crystal & symmetry & case & theory & theoretical energy band gap [eV] & experiment \\
\hline
L12 CrPt3 & Pm-3m & +0.75% biaxial strain in the (001) plane & HSE06 hybrid DFT & 0.00 & - \\
Fr₂S₃ & #36 & - & DFT (PBEsol) & 1.26 & - \\
Cd₂Sn₂SeTe₃ & #6 & - & r2SCAN+rVV10 & 0.66 & - \\
InPdPtZr & #216 & - & HSE03 & 0.00 & - \\
La2YCd & P4/mmm & - & SCAN+rVV10 & 0.00 & - \\
scheelite-type SrMoO4 & I41/a & +1.5% biaxial strain in the (001) plane & DFT (PBEsol) & 3.71 & - \\
NiB₂ & #59 & - & r2SCAN meta-GGA & 0.00 & - \\
Sn₂CN₄ & #41 & - & HSE06 hybrid DFT & 2.95 & - \\
InAuHf & #216 & - & HSE06 hybrid DFT & 0.62 & - \\
BiCo₂Zr₂Sb & #115 & superlattice with a 2 + 2 repeat & GW (G₀W₀@HSE06) & 1.14 & - \\
Zr₂SiP₃ & #115 & - & r2SCAN meta-GGA & 0.00 & - \\
Al₂AgAu₂La & #164 & lattice parameters set to SrAu₂AgAl₂ values & HSE06 hybrid DFT & 0.00 & - \\
Mg₄SrBa₃ & #229 & - & HSE06 hybrid DFT & 0.00 & - \\
Sn₄GeTe₅ & #79 & - & HSE06 hybrid DFT & 0.69 & - \\
CdK₂SiTe₄ & #121 & - & HSE06 hybrid DFT & 1.91 & - \\
Pb₂PtRhTi₂ & #187 & - & r2SCAN meta-GGA & 0.00 & - \\
Ga₅HfY₂ & #107 & - & r2SCAN meta-GGA & 0.00 & - \\
ScK₂SbTe₃S & #6 & under uniaxial strain of -1.2% in the [001] direction & optB88-vdW & 1.47 & - \\
NbV & #129 & - & DFT (PBEsol) & 0.00 & - \\
K₂TeS₂ & #36 & lattice parameters set to Rb₂TeS₂ values & r2SCAN meta-GGA & 1.32 & - \\
CuPtAg & #129 & lattice parameters set to CoPtCu values & HSE06 hybrid DFT & 0.00 & - \\
CdSrO₂ & #62 & lattice parameters set to SrZnO₂ values & r2SCAN meta-GGA & 1.35 & - \\
GeSi₂ & #119 & under uniaxial strain of -1.2% in the [001] direction & PBE0 & 1.56 & - \\
digallium pentatelluride & #87 & - & HSE06 hybrid DFT & 1.64 & Ga2Te5 (I4/m): smallest direct gap = 1.36 eV (film, optical absorption corrected for scattering) \\